Q: What does r²SCAN, quasi-harmonic to first order give for orthorhombic CaZrO3?
A: The mean linear thermal expansion at 300 K by r2SCAN is 8.6 10⁻⁶/K, the mean linear thermal expansion from 300 to 1000 K by r2SCAN is 9.8 10⁻⁶/K, the mean Grüneisen parameter at 300 K by r2SCAN is 1.59 and the thermal pressure coefficient at 300 K by r2SCAN is 4.10 MPa/K.
In experiments on CaZrO3 (Pnma), the linear thermal expansion coefficient is 10.4 10⁻⁶/K (298 to 1675 K, high-temperature X-ray diffraction).

Q: What does r²SCAN, quasi-harmonic to first order give for LaB2C in R-3m?
A: The mean linear thermal expansion at 300 K by r2SCAN is 6.8 10⁻⁶/K, the mean linear thermal expansion from 300 to 1000 K by r2SCAN is 8.4 10⁻⁶/K, the mean Grüneisen parameter at 300 K by r2SCAN is 1.30 and the thermal pressure coefficient at 300 K by r2SCAN is 2.81 MPa/K.